DFT results

crystal	space group	functional	volume [Å³/atom]	measured
SrNi5Ge2	Immm	DFT (r2SCAN)	14.6	-
ScPd5P	#123	DFT (r2SCAN)	15.3	-
C17H14BFN2O2	P21	r2SCAN+rVV10	9.5	-
TlNiO3	P21/c	r2SCAN+U	10.7	volume 10.66 Å³/atom (diffraction)